crystal, symmetry, expt., functional, V/N [A^3/atom]
lithium hydride, Fm-3m, volume = 8.16 Å³/atom (diffraction), PET-MAD-S 1.6+D3(BJ) (machine-learned potential), 8